With Stillinger-Weber (force field), we obtain for Cd3SeTe2 (Imm2) a V/N of 31.8 Å3/atom.
With LDA, we obtain for spinel Mg2VO4 (+1.2% shear strain between [001] and [110]) a mean nearest-neighbor separation of 1.871 angstrom, a minimum first-shell coordination distance d_min of V of 1.798 angstrom and a longest V bond length in the first coordination shell of 1.802 angstrom.
Calculations on manganese telluride (Fm-3m, #225) with GGA-PBEsol yield a C12 of 13.22 GPa, a C44 of 20.92 GPa, a largest local magnetic moment (spin contribution) of 3.938 Bohr magnetons, a Poisson's ratio (Hill) of 0.248, an isotropic aggregate V_P of 3.743 km/s and a polycrystalline shear wave velocity of 2.168 km/s. In experiments on MnTe (NiAs type, P63/mmc), the ordered moment is 5 μB (for Mn). In experiments on MnTe (hexagonal, P63/mmc), the longitudinal speed of sound is 3.42 km/s (82 K, in 40 kOe magnetic field) and the transverse speed of sound is 1.83 km/s (81 K, in 40 kOe magnetic field).
Calculations on Ag3Pt (Pm-3m, #221) with revPBE yield a calculated band gap of 0.00 eV.
Calculations on YTaBr2Cl6 (P1, #1) (-0.5% uniaxial strain along [001]) with PBE+D3(BJ) yield an average electron effective mass of 2.21 m₀.
With GGA-PBEsol, we obtain for GeSiCSn (Pmm2, #25) an enthalpy of formation of 0.41 eV atom⁻¹.
Calculations on IrNiSi (Pnma, #62) with GGA-PBE yield an a of 5.142 angstrom, a b-axis lattice constant of 3.897 angstrom and a lattice constant c of 7.467 angstrom.
With r²SCAN, we obtain for LiCrGe2O6 (C2/c, #15) a net magnetization of 0.30 μB/atom.
With MACE-MPA-0 (machine-learned potential), we obtain for HfWCGe (R3m) an enthalpy of formation of -0.39 eV atom⁻¹.
Calculations on LuScO2Br2 (P4mm, #99) (-1.2% biaxial strain in the (001) plane) with PBE+D3(BJ) yield a lowest q = 0 optical phonon frequency ν_opt (minus sign if imaginary) of 44.67 cm^-1, an average high-frequency dielectric constant of 4.550, a direction-averaged n(0) of 2.133 and a birefringence Δn (n_e − n_o) of -0.217.
Calculations on Au4Al5Ga3 (P-43m, #215) with optB88-vdW yield a DOS near E_F (about ±0.4 eV) of 0.325 states/eV per atom.
With GGA-PBEsol, we obtain for Zr2NbO6 (P-3m1, #164) a DOS near E_F (about ±0.2 eV) of 0.665 states/eV per atom.
With LDA, we obtain for Fe2PtNi9 (P4/mmm) a DOS near E_F (about ±0.4 eV) of 1.137 states/eV per atom, a near-E_F spin polarization of -50.62 % and a largest local magnetic moment (spin contribution) of 2.773 Bohr magnetons.
With PET-MAD-S 1.6+D3(BJ) (machine-learned potential), we obtain for B2NP (P-6m2, #187) (at 3 GPa) a lowest q = 0 optical phonon frequency ν_opt (minus sign if imaginary) of -181.8 cm^-1.
With MACE-MPA-0 (machine-learned potential), we obtain for HfGeSi2O8 (I-4m2, #119) (-3% biaxial strain in the (001) plane) a V/N of 9.9 Å3/atom.
Calculations on molybdenum phosphide (P6_3/mmc, #194) (started as wurtzite) with WC (remark: doubtful: it includes the strain energy of another functional's geometry) yield an energy relative to the WC-type phase of 663.2 meV per atom.
With GFN1-xTB (tight binding), we obtain for Bi3SbTe6 (Cm, #8) (-2% biaxial strain in the (100) plane) a strain energy per atom of 4.630 meV per atom and an average in-plane normal stress (+ tensile, − compressive) of -1.235 GPa.
With r²SCAN+rVV10, we obtain for BiFeO2S (P4mm, #99) a net magnetization of 0.00 μB/atom.
With revPBE, we obtain for a nanosheet of WMoS4 (+1.5% biaxial strain in its plane) an electron affinity (EA) of 4.29 eV.
Calculations on ScVSi2 (Pmc2_1, #26) (+4.5% uniaxial strain along [001], other dimensions held) with GGA-PBEsol yield a DOS near E_F (about ±0.2 eV) of 0.437 states/eV per atom, a strain energy per atom of 17.14 meV per atom and a uniaxial tensile stress (negative in compression) of 7.832 GPa.
Calculations on a nanosheet of BiSb3Se2Te4 (+0.8% uniaxial strain in its plane, at right angles to a shortest lattice vector) with HSE yield a calculated direct gap E_g,dir of 1.307 eV.
With GGA-PBEsol, we obtain for In2Ga3As5 (R3m) an enthalpy of formation of -0.24 eV atom⁻¹.
Calculations on CdZnSe2 (P3m1, #156) (+1% biaxial strain in the (0001) plane, other dimensions held) with GGA-PBE yield a calculated direct gap E_g,dir of 0.621 eV. Experiment gives unstrained CdZnSe2 (alloy, F-43m) a band gap of 2.1 eV (experimental value quoted from Adachi's 2009 compilation).
Calculations on WMoN2 (P-3m1, #164) (+1% biaxial strain in the (0001) plane) with GGA-PBE yield a calculated band gap of 0.00 eV.